{"compound": "Pt2CoAl2", "space_group": "I4/mmm", "method": "DFT (PBEsol)", "atomic volume [Å³/atom]": 14}
{"compound": "MgGeO3", "space_group": "P21/m", "system": "at 3 GPa", "measured": "MgGeO3 (C2/c) at ambient pressure: volume = 10.88 Å³/atom (293 K, diffraction)", "method": "r2SCAN+D3(BJ)", "atomic volume [Å³/atom]": 11}
{"compound": "Sn3TaTeSe7", "space_group": "Pm", "method": "HISS", "calculated electronic band gap [eV]": 0.0}
{"compound": "LiNbO3-type ZnGeO3", "space_group": "R3c", "system": "P = 3 GPa", "method": "DFT (PBEsol)", "atomic volume [Å³/atom]": 9}
{"compound": "Al4CN2Se", "space_group": "I-42m", "method": "r2SCAN meta-GGA", "Voigt–Reuss–Hill shear modulus [GPa]": 95.81, "Young's modulus E in the Hill approximation [GPa]": 237.2, "C11 [GPa]": 244.3, "C12 [GPa]": 106.7, "C13 [GPa]": 113.2}
{"compound": "Cr2ZrS4", "space_group": "C2/m", "system": "nonmagnetic calculation", "method": "r2SCAN meta-GGA", "D(E) averaged from about 0.4 eV below to about 0.4 eV above E_F [states/eV per atom]": 0.788, "energy relative to the FM-initialized state [meV per Cr atom]": 1223}
{"compound": "CeIrCoSi2", "space_group": "F222", "method": "DFT (PBEsol)", "ΔH_f [eV per atom]": -0.9}
{"compound": "Ta4ZnSnC2", "space_group": "P-6m2", "method": "BEEF-vdW", "D(E) averaged from about 0.2 eV below to about 0.2 eV above E_F [states/eV per atom]": 0.528}
{"compound": "ZnPbH6", "space_group": "R-3m", "system": "same cell size and shape as NiPbH6", "method": "r2SCAN meta-GGA", "D(E) averaged from about 0.2 eV below to about 0.2 eV above E_F [states/eV per atom]": 0.177}
{"compound": "Cu3AsS2Se2", "space_group": "Fmm2", "system": "+2.4% biaxial strain in the (100) plane, other dimensions held", "method": "vdW-DF3-opt1", "D(E) averaged from about 0.2 eV below to about 0.2 eV above E_F [states/eV per atom]": 0.313}
{"compound": "Hf2SnS4Se2", "space_group": "P3m1", "system": "+1.5% biaxial strain in the (0001) plane, other dimensions held", "method": "DFT-LDA", "calculated electronic band gap [eV]": 0.5}
{"compound": "AuCl3", "space_group": "P21/c", "method": "HSE06+D3(BJ)", "remark": "doubtful", "m_h* (harmonic average over directions) [m_e]": 2.535}
{"compound": "Y3ScAl4O12", "space_group": "Pm", "method": "HSE06 hybrid DFT", "ΔH_f [eV per atom]": -3.5}
{"compound": "NiMn2TiO6", "space_group": "R3", "method": "PET-OMat-S (machine-learned potential)", "bulk modulus B [GPa]": 163}
{"compound": "OsTlBr6", "space_group": "R-3m", "system": "uniaxial strain ε = +0.75% along [11-20]", "method": "HSE06 hybrid DFT", "calculated electronic band gap [eV]": 1.4}
{"compound": "CuPtO3", "space_group": "Cmmm", "method": "DFT (PBEsol)", "D(E) averaged from about 0.2 eV below to about 0.2 eV above E_F [states/eV per atom]": 0.489}
{"compound": "RuI3", "space_group": "P63/mcm", "system": "+1.5% shear strain between [0001] and [1-100]", "method": "HSE06+D3(BJ)", "calculated electronic band gap [eV]": 0.0}
{"compound": "Rb2AuBr7", "space_group": "I4/mmm", "method": "HSE06 hybrid DFT", "electron effective mass [m_e]": 0.46}
{"compound": "LuCu2Si", "space_group": "Cmcm", "system": "under biaxial strain of +2% in the (100) plane, other dimensions fixed", "method": "DFT (PBEsol)", "D(E) averaged from about 0.2 eV below to about 0.2 eV above E_F [states/eV per atom]": 0.399, "strain energy per atom [meV per atom]": 8.835, "average in-plane stress (σ_xx + σ_yy)/2 (tensile > 0) [GPa]": 4.769}
{"compound": "OsO2F4", "space_group": "P61", "system": "under biaxial strain of +1.5% in the (0001) plane, other dimensions fixed", "method": "HSE06+D3(BJ)", "calculated electronic band gap [eV]": 3.9}
{"compound": "Ti2Co", "space_group": "I4/mmm", "system": "uniaxial strain ε = +2.4% along [110]", "measured": "unstrained Ti2Co (Fd-3m): band gap = 0 eV (a metal, no gap)", "method": "HSE03", "calculated electronic band gap [eV]": 0.0}
{"compound": "Na2AgTl3S6", "space_group": "C2/m", "system": "(001) biaxial strain, ε = +2.25%", "method": "HSE06 hybrid DFT", "unit-cell parameter a [angstrom]": 6.965, "b-axis length [angstrom]": 11.84, "unit cell dimension c [angstrom]": 6.877, "calculated density [g/cm³]": 5.937, "mean nearest-neighbour distance [angstrom]": 2.695, "shortest center-to-vertex distance in the Na coordination polyhedron [angstrom]": 2.842}
{"compound": "GeCO4", "space_group": "I-4", "method": "r2SCAN meta-GGA", "atomic volume [Å³/atom]": 11}
{"compound": "C8H5NiS5", "space_group": "P21", "system": "P = 6 GPa", "method": "rVV10", "lowest optical phonon frequency at Γ (imaginary shown as negative) [1/cm]": 36.56}
{"compound": "ordered Mg0.5Zn0.5O", "space_group": "P3m1", "system": "uniaxial strain ε = -1.5% along [11-20]", "method": "r2SCAN meta-GGA", "electron effective mass [m_e]": 0.28}
{"compound": "Ge4Si7C", "space_group": "P3m1", "method": "DFT (PBEsol)", "Voigt–Reuss–Hill shear modulus [GPa]": 54.67, "Young's modulus E in the Hill approximation [GPa]": 136.4, "C11 [GPa]": 157.1, "C12 [GPa]": 58.59, "C13 [GPa]": 43.65, "C33 [GPa]": 205.8}
{"compound": "ordered Zr0.5Ti1.5Ge", "space_group": "Fmm2", "system": "uniaxial strain ε = +0.8% along [100]", "method": "SevenNet-0 (machine-learned potential)", "atomic volume [Å³/atom]": 18}
{"compound": "SnPt2O6", "space_group": "C2/m", "method": "DFT-LDA", "remark": "doubtful", "electron effective mass [m_e]": 1.03}
{"compound": "hcp Ar", "method": "HSE06+D3", "remark": "doubtful: two programs disagree under rVV10", "atomic volume [Å³/atom]": 42}
{"compound": "Pt2AsN3", "space_group": "P21", "method": "DFT-LDA", "remark": "doubtful: it includes the strain energy of another functional's geometry", "ΔH_f [eV per atom]": 0.1}
{"compound": "GeBiSe3", "space_group": "R-3", "method": "HSE06+D3", "remark": "doubtful: two programs disagree under rev-vdW-DF2", "unit cell dimension c [angstrom]": 20.94}
{"compound": "Mn4FePtPd4", "space_group": "P4mm", "method": "r2SCAN meta-GGA", "remark": "not the ground state", "D(E) averaged from about 0.2 eV below to about 0.2 eV above E_F [states/eV per atom]": 0.375, "near-E_F spin polarization [%]": -36.69, "largest atomic spin magnetic moment [Bohr magnetons]": 4.250}